DFT results

Within DFT-HSE06, Ge4Bi2TaNbO12 (P1, No. 1) (remark: doubtful: it includes the strain energy of another functional's geometry) is found to have a ΔE_mix vs. R3 Ge2BiNbO6 and R3 Ge2BiTaO6 of -0.067 meV/atom. Within rev-vdW-DF2, Re_Ca in B1 CaO (substituted fraction x = 1/16) (remark: doubtful: the run may have ended in a false, metastable or unconverged electronic or spin state) is found to have a calculated width of the largest electronic gap close to E_F of 2.152 eV and a calculated energy separation between the highest filled and lowest empty states of 0.000 eV. Experiment gives undoped CaO (Fm-3m) a band gap of 7.0 eV. Within DFT-PBEsol, the (1 0 0) facet of CuGaAl (P4/nmm, No. 129) (film thickness 10.2 Å) is found to have a specific surface energy of 1.25 J m⁻². Pt_Zr in m-ZrO2 (substituted fraction x = 1/8) was studied in DFT-HSE06, where its lattice parameter a equals 5.158 angstrom, its b equals 5.134 angstrom, its unit-cell edge length c equals 5.346 angstrom, its average distance from the dopant site to its 7 nearest neighbors equals 2.160 angstrom and its change in cell volume per atom equals -0.514 %. Rh2NiAl (P4/mmm, No. 123) was studied in DFT-PBEsol, where its electronic density of states near the Fermi level (within about 0.4 eV) equals 0.997 states/eV per atom. Zn6S2Se3Te (Cm, No. 8) was studied in DD-PBE0, where its calculated width of the largest electronic gap close to E_F equals 2.131 eV and its calculated energy separation between the highest filled and lowest empty states equals 2.131 eV. The (1 1 0) facet of Y2Pt6Si (C2/m, No. 12) (film thickness 9.5 Å) was studied in r2SCAN+SOC, where its calculated bandgap equals 0.00 eV. Within DFT-PBEsol, a (110) slab of RhCo (around 9 Å thick, {100} surface in the parent cubic setting, substitutional Nb on the outermost Co sites) is found to have a calculated bandgap of 0.00 eV. Within DFT-PBEsol, the (0 0 1) facet of Ca3InGa (Cmcm, No. 63) (film thickness 10.5 Å) is found to have a work function φ of 3.12 eV. Fe2PtNi (I4/mmm) was studied in DFT-r2SCAN, where its lattice parameter a equals 3.689 angstrom, its unit-cell edge length c equals 7.400 angstrom, its ρ_calc equals 12.05 g cm⁻³, its mean nearest-neighbour distance equals 2.608 angstrom and its minimum distance between any two atoms equals 2.608 angstrom. The (1 0 0) facet of Na2CdSnS4 (I-4, No. 82) (film thickness 16.1 Å) was studied in sX-LDA, where its calculated direct gap E_g,dir equals 2.452 eV. Within DFT-PBEsol, FePd4Ni3 (C2/m) is found to have an electronic density of states near the Fermi level (within about 0.4 eV) of 1.264 states/eV per atom, a degree of spin polarisation around E_F of -47.95 % and a max. atomic spin moment m_s of 3.110 Bohr magnetons. W_Mo (site 2 of 2) in Mo2Ir5Pt (Amm2, No. 38) (substituted fraction x = 1/8) was studied in PBEsol+DMFT, where its largest persistent d-electron local moment in the paramagnet equals 0.096 Bohr magnetons and its largest instantaneous d-shell magnetic moment equals 1.764 Bohr magnetons. Within DFT-HSE06, the (110) surface of Mg4La2NiAu (Amm2) (9.7 Å film) is found to have a work function φ of 3.40 eV. Within DFT-PBEsol, neutral Ti_Ge (site 2 of 2) in HfTiGe2O8 (Imm2, No. 44) (24-atom supercell, elemental reference states) is found to have a defect formation energy of -4.45 eV. The (1 0 0) facet of Mn4FeNi5 (C2/m, No. 12) (film thickness 11.5 Å) was studied in DFT-r2SCAN, where its electronic density of states near the Fermi level (within about 0.2 eV) equals 0.488 states/eV per atom, its degree of spin polarisation around E_F equals -42.16 % and its max. atomic spin moment m_s equals 4.151 Bohr magnetons. Li_Ag (13-fold site) in Pd2Ag7 (P-62m, No. 189) (substituted fraction x = 1/21) was studied in DFT-HSE06, where its electronic density of states near the Fermi level (within about 0.4 eV) equals 0.231 states/eV per atom. Within DFT (LDA), a (11-20) slab of Fe6Co (~10 Å thick ({321} of the parent cubic lattice)) is found to have a work function φ of 4.38 eV. Within PBEsol+DMFT, V substituting for Si in stannite Cu2ZnSiTe4 (I-42m) (1 in 4) is found to have a largest persistent d-electron local moment in the paramagnet of 2.547 Bohr magnetons and a largest instantaneous d-shell magnetic moment of 2.936 Bohr magnetons. Within DFT-PBEsol, a (001) slab of Nb2Co7 (~12 Å thick, outermost Co replaced by Cu) is found to have a net spin moment of 0.40 Bohr magnetons per atom. The (110) surface of NbW3Mo2 (Imma) (8.1 Å film) was studied in DFT-HSE06, where its work function φ equals 3.97 eV. Within HSE12s, the (1 0 0) facet of BaAg2Bi2 (P4/nmm, No. 129) (film thickness 7.4 Å) is found to have an electronic density of states near the Fermi level (within about 0.2 eV) of 0.430 states/eV per atom. A 2D sheet of Nb3WSe8 (Cm, No. 8) (1-layer slab) was studied in HSE06+D3(BJ), where its electronic density of states near the Fermi level (within about 0.2 eV) equals 0.360 states/eV per atom. Zr3RuRh2 (P-3m1) was studied in r2SCAN+D3(BJ)+SOC, where its electronic density of states near the Fermi level (within about 0.4 eV) equals 0.839 states/eV per atom. Within DFT-r2SCAN, SrSc2In3 (P4/mmm, No. 123) is found to have a lattice parameter a of 3.685 angstrom, a unit-cell edge length c of 11.31 angstrom, a ρ_calc of 5.643 g cm⁻³, a mean nearest-neighbour distance of 3.157 angstrom and a minimum distance between any two atoms of 3.089 angstrom. The (001) surface of LaCrF6 (Fm-3m) (8.4 Å film) was studied in HSE12s, where its net spin moment equals 0.38 Bohr magnetons per atom. The (1 0 0) facet of RuCo2Ni2 (C2/m, No. 12) (film thickness 7.2 Å) was studied in HISS, where its net spin moment equals 1.58 Bohr magnetons per atom. Within DFT-HSE06, fergusonite LuTaO4 (C2/c, No. 15) is found to have a mean atomic volume of 12.0 Å³ per atom. Experimentally, LuTaO4 (P2/c) has a volume of 11.92 Å³/atom (diffraction). The (11-20) surface of NbCrGaC (P63mc) (7.5 Å film) was studied in DFT-r2SCAN (remark: doubtful), where its work function φ equals 3.81 eV. cubic double perovskite Ba2ZnUO6 was studied in DD-r2SCANH, where its calculated width of the largest electronic gap close to E_F equals 4.214 eV and its calculated energy separation between the highest filled and lowest empty states equals 4.214 eV. Within PET-OMat-S (machine-learned potential), the (11-20) facet of corundum-type V2O3 (film thickness 9.5 Å) is found to have a specific surface energy of 1.41 J m⁻². Within rev-vdW-DF2, Mg2LaPd (Cmcm, No. 63) (remark: doubtful: it includes the strain energy of another functional's geometry) is found to have an enthalpy of formation of -0.53 eV atom⁻¹.